Crystal, Symmetry, Case, Theory, Remark, Volume [Å3/atom], lab value
Zn3SiO5, P4/nmm, -, MACE-MPA-0 (machine-learned potential), -, 11.0, -
AgAuSn6Bi2, C2, -, MACE-MPA-0 (machine-learned potential), -, 27.5, -
IrPdSi2, Pmn21, -, GGA-PBE, -, 14.7, -
Hg2STe, P3m1, -, PET-MAD-S 1.6 (machine-learned potential), -, 30.7, -
TaMoN2, Imm2, -1.2% axial strain in the [010] direction, GGA-PBEsol, -, 10.2, -
Fe3CoMn3, Cm, +1% biaxial strain in the (100) plane, r²SCAN, doubtful, 10.2, -
In4GaAl3N8, P3m1, -, PET-OMAD-S (machine-learned potential), -, 13.0, -
Mn3SnN, P-4m2, -, GGA-PBE, -, 12.2, -
Cu2MgSnS4, I-4, +2% biaxial strain in the (001) plane, GGA-PBE, -, 21.4, -
cubic perovskite GeTiO3, -, -, GGA-PBE, -, 11.7, -
trinickel boride, Pnma, under an applied pressure of 12 GPa, GGA-PBEsol, -, 8.7, "Ni3B (Pnma) at ambient pressure: volume 9.48 Å³/atom (293 K, diffraction)"
Fe2RuGa, Fm-3m, -, SevenNet-l3i5 (machine-learned potential), -, 13.1, -
elemental sodium, Im-3m, -, CHGNet 0.3.0 (machine-learned potential), -, 37.3, "volume 37.98 Å³/atom (78 K, diffraction)"
InGaAlN3, P3m1, -, GGA-PBEsol, -, 12.4, -
RuCoSi2, P21, biaxially strained by -1% in the (001) plane, MACE-MPA-0 (machine-learned potential), -, 11.9, -
C3Si, P-4m2, biaxially strained by -1% in the (001) plane, Tersoff (force field), -, 8.7, -
CaBe2Ge2-type SrPt2As2, -, -, optB88-vdW, -, 21.0, -
In2BAlSbAs3, Cm, -, GGA-PBEsol, -, 24.3, -
Gd2Ru12As7, P-3, -, PBE+U, -, 15.9, -
cubic strontium zirconium trioxide, -, -, GGA-PBEsol, -, 14.1, SrZrO3 (Pnma): volume 13.79 Å³/atom (diffraction)
BaCaTi2O6, Fm-3m, biaxially strained by +1% in the (110) plane, PET-OMAD-S (machine-learned potential), -, 12.1, -
calcium ruthenium trioxide, Cmcm, -, SevenNet-0 (machine-learned potential), -, 11.5, CaRuO3 (Pnma): volume 11.29 Å³/atom (diffraction)
Ca2ScBiO6, P4/mmm, -, MACE-MPA-0 (machine-learned potential), -, 14.3, -
W2Mo2SeTe7, Pm, -, rev-vdW-DF2, -, 24.8, -